Simulation summary

orthorhombic SrSn₂S₃ (Imm2)
functional: HSE06 hybrid DFT
theoretical bandgap: 0.73 eV

tetragonal Rh₂TlAs₂ (P4/nmm)
functional: r2SCAN meta-GGA
V/N: 19.1 Å3/atom

tetragonal AgZnSn₂As₄ (I4̄)
functional: r2SCAN meta-GGA
bulk modulus B_0: 60 GPa

tetragonal TaMoC (P4/nmm)
functional: revTPSS
theoretical density: 12.58 g/cc
electronic DOS g(E_F): 0.59 per eV per atom

orthorhombic CaAlBO₄ (Pnma)
functional: PBE0
V/N: 10.1 Å3/atom
measured: CaAlBO4 (Ccc2): volume = 12.89 Å³/atom (diffraction)

triclinic LiHgZn₂AlS₅ (P1)
functional: HSE06 hybrid DFT
theoretical E_g^dir: 3.21 eV

rhombohedral Co₃RuAl₄ (R3̄m)
functional: r2SCAN meta-GGA
theoretical density: 6.79 g/cc
formation energy ΔE_cp relative to the most competing phases: -3 meV/atom
E_coh per atom: 4.95 eV/atom
electronic DOS g(E_F): 0.20 per eV per atom

trigonal BiRhTeO₆ (P3̄1c)
functional: r2SCAN meta-GGA
bulk modulus B_0: 154 GPa

CsIn2GaTh3Te3 (Cm)
functional: r2SCAN+rVV10
shear modulus: 20 GPa
Young's modulus: 51 GPa

CaIrO3-type diiron trioxide
functional: HSE06 hybrid DFT
theoretical E_g^dir: 2.70 eV
theoretical density: 5.59 g/cc
formation energy ΔE_cp relative to the most competing phases: 190 meV/atom
measured: Fe2O3 (corundum, R-3c): smallest direct gap = 2.58 eV (photoelectrochemical spectral response); Fe2O3 (hematite, R-3c): density = 5.26 g/cm³ (specific gravity)

In2SeS (P63mc)
functional: r2SCAN+rVV10
bulk modulus B_0: 30 GPa

Ti2MoReRh2C3 (P63mc)
functional: r2SCAN meta-GGA
theoretical density: 9.86 g/cc
formation energy ΔE_cp relative to the most competing phases: 100 meV/atom
E_coh per atom: 6.73 eV/atom
electronic DOS g(E_F): 0.47 per eV per atom

tetragonal ordered Na₀.₈Li₀.₂F (I4/m)
functional: r2SCAN+rVV10
V/N: 11.2 Å3/atom

TiRu2OsAl2 (P-3m1)
functional: RPBE
DFT-RPBE adsorption energy E_ads of N: -1.04 eV

rhombohedral Ni₅Pt₃O₁₂ (R3̄)
functional: r2SCAN meta-GGA
magnetic moment: 0.00 μB/atom

W3TeS5 (Pnma), (100) surface
functional: r2SCAN meta-GGA
ionization potential (IP): 5.36 eV

orthorhombic In₂SnO₅ (Pnma), (013) surface plane
functional: r2SCAN meta-GGA
ionization potential (IP): 6.87 eV

monoclinic MgBe₂(PO₄)₂ (P2₁/c), (110) surface plane
functional: r2SCAN meta-GGA
specific surface energy: 0.62 J m-2

trigonal Mn₂Rh₃Sb (P3̄m1), (112̄1) surface plane
functional: r2SCAN meta-GGA
specific surface energy: 1.69 J m-2

monoclinic BiInS₃ (P2₁/m)
functional: HSE06 hybrid DFT
theoretical E_g^dir: 2.15 eV
measured: BiInS3 (Pnma): band gap = 1.3 eV (film, 500 nm, optical absorption)

ScAlSe3 (C2/m)
functional: r2SCAN meta-GGA
magnetic moment: 0.00 μB/atom

Ti2Si (Fddd)
functional: r2SCAN meta-GGA
shear modulus: 107 GPa
Young's modulus: 257 GPa

tetragonal ordered BeGe₀.₅Si₀.₅N₂ (I4̄)
functional: r2SCAN meta-GGA
shear modulus: 170 GPa
Young's modulus: 408 GPa

Mg11Al2O2(NH)2(CN2)9Cl2 (P-3m1), gap: HSE06
functional: the Bethe-Salpeter equation (on r2SCAN's bands)
lowest singlet exciton binding energy from the Bethe–Salpeter equation: 0.272 eV
energy of the first non-dark singlet exciton relative to the lowest singlet: 272 meV
singlet–triplet exchange splitting of the lowest exciton: 0.000 meV